Computed values

ordered AlP0.5As0.25Sb0.25 (space group Pmm2), uniaxial strain ε = -2% along [010] by SevenNet-l3i5 (machine-learned potential) (remark: without LO-TO splitting) → highest-frequency Γ mode without LO–TO splitting 385 cm-1
CdHgZnS3 (space group P3m1) by LDA (remark: without LO-TO splitting) → highest-frequency Γ mode without LO–TO splitting 336 cm-1
osbornite (titanium nitride) by PET-OMat-S (machine-learned potential) (remark: without LO-TO splitting) → highest-frequency Γ mode without LO–TO splitting 486 cm-1
ordered In0.5Ga0.5Se (space group R3m) by rVV10 (remark: without LO-TO splitting) → highest-frequency Γ mode without LO–TO splitting 249 cm-1
Mg3Cu2P2S (space group P4/mmm) by PET-OMAD-S (machine-learned potential) (remark: without LO-TO splitting) → highest-frequency Γ mode without LO–TO splitting 359 cm-1
LaCN (space group C2/m) by MACE-MPA-0 (machine-learned potential) (remark: without LO-TO splitting) → highest-frequency Γ mode without LO–TO splitting 1553 cm-1
calcite-type aluminum orthoborate by r2SCAN (remark: without LO-TO splitting) → highest-frequency Γ mode without LO–TO splitting 1266 cm-1
cubic tungsten(VI) oxide, (001) plane strained biaxially by +0.5% by PET-OMAD-S (machine-learned potential) (remark: without LO-TO splitting) → highest-frequency Γ mode without LO–TO splitting 580 cm-1
ZrO2 (space group P42/nmc), +1% uniaxial strain along [110], other dimensions held by PET-OMat-S (machine-learned potential) (remark: without LO-TO splitting) → highest-frequency Γ mode without LO–TO splitting 610 cm-1; vs experiment: unstrained ZrO2 (tetragonal, P42/nmc): highest zone-centre phonon 648 cm⁻¹ (powder, Raman spectroscopy)
gallium antimonide-I by PET-OMAD-S+D3(BJ) (machine-learned potential) (remark: without LO-TO splitting) → highest-frequency Γ mode without LO–TO splitting 225 cm-1; vs experiment: highest zone-centre phonon 225.6 cm⁻¹ (zinc blende, Raman scattering)
ordered Hg0.5Zn0.5S0.5Te0.5 (space group R3m), 6 GPa by r2SCAN (remark: without LO-TO splitting) → highest-frequency Γ mode without LO–TO splitting 334 cm-1
B2 YRh (space group Pm-3m) by r2SCAN (remark: without LO-TO splitting) → highest-frequency Γ mode without LO–TO splitting 146 cm-1
SiPBr (space group Ima2) by PBE+D3(BJ) (remark: without LO-TO splitting) → highest-frequency Γ mode without LO–TO splitting 598 cm-1
ZnPbPSb (space group Pmm2) by PBE (remark: without LO-TO splitting) → highest-frequency Γ mode without LO–TO splitting 262 cm-1
ordered Na1.5Li1.5Bi (space group P3m1) by PET-MAD-S 1.6 (machine-learned potential) (remark: without LO-TO splitting) → highest-frequency Γ mode without LO–TO splitting 305 cm-1
ordered BaZr0.5Ti0.5O3 (space group Fm-3m), +1.6% equibiaxial strain in (110), other strain components zero by PBEsol (remark: without LO-TO splitting) → highest-frequency Γ mode without LO–TO splitting 742 cm-1
In4B2NSb5 (space group P3m1) by MACE-MPA-0 (machine-learned potential) (remark: without LO-TO splitting) → highest-frequency Γ mode without LO–TO splitting 659 cm-1
Zr8O13 (space group R-3) by MACE-MPA-0 (machine-learned potential) (remark: without LO-TO splitting) → highest-frequency Γ mode without LO–TO splitting 592 cm-1
NiCu2 (space group I4/mmm) by rev-vdW-DF2 (remark: without LO-TO splitting) → highest-frequency Γ mode without LO–TO splitting 253 cm-1
Pt3Cu3Al2 (space group R-3m) by PET-OMat-S (machine-learned potential) (remark: without LO-TO splitting) → highest-frequency Γ mode without LO–TO splitting 283 cm-1
AuCl (space group P63mc) by PBE+D3 (remark: without LO-TO splitting) → highest-frequency Γ mode without LO–TO splitting 307 cm-1
Na2SnMoO6 (space group R-3) by PET-OMAD-S (machine-learned potential) (remark: without LO-TO splitting) → highest-frequency Γ mode without LO–TO splitting 859 cm-1
GeBi2SeTe3 (space group Imm2) by PET-OMAD-S (machine-learned potential) (remark: without LO-TO splitting) → highest-frequency Γ mode without LO–TO splitting 202 cm-1
ordered GaP0.75Sb0.25 (space group Amm2) by SevenNet-l3i5 (machine-learned potential) (remark: without LO-TO splitting) → highest-frequency Γ mode without LO–TO splitting 326 cm-1
Fe3NiP (space group Pm-3m) by PET-OMat-S (machine-learned potential) (remark: without LO-TO splitting) → highest-frequency Γ mode without LO–TO splitting 580 cm-1
LiBiGe2O6 (space group P4/mmm) by PET-OMat-S (machine-learned potential) (remark: without LO-TO splitting) → highest-frequency Γ mode without LO–TO splitting 809 cm-1
fluorite-type CoSi2 (space group Fm-3m) by GFN1-xTB (tight binding) (remark: without LO-TO splitting) → highest-frequency Γ mode without LO–TO splitting 337 cm-1
B1 lithium chloride by PBE (remark: without LO-TO splitting) → highest-frequency Γ mode without LO–TO splitting 170 cm-1; vs experiment: LiCl (Fm-3m): highest zone-centre phonon 201 cm⁻¹ (film, far-infrared transmission)
Cs2AuInI6 (space group P4/mmm) by PET-OMAD-S (machine-learned potential) (remark: without LO-TO splitting) → highest-frequency Γ mode without LO–TO splitting 146 cm-1
Ni4Au3Ag2Sn3 (space group P-3m1) by MACE-MPA-0 (machine-learned potential) (remark: without LO-TO splitting) → highest-frequency Γ mode without LO–TO splitting 177 cm-1
SnF2 (stannous fluoride) (space group Fm-3m), at the lattice parameters of PbF2 by PBEsol (remark: without LO-TO splitting) → highest-frequency Γ mode without LO–TO splitting 218 cm-1
MoWO5 (space group I4mm) by MACE-MPA-0 (machine-learned potential) (remark: without LO-TO splitting) → highest-frequency Γ mode without LO–TO splitting 908 cm-1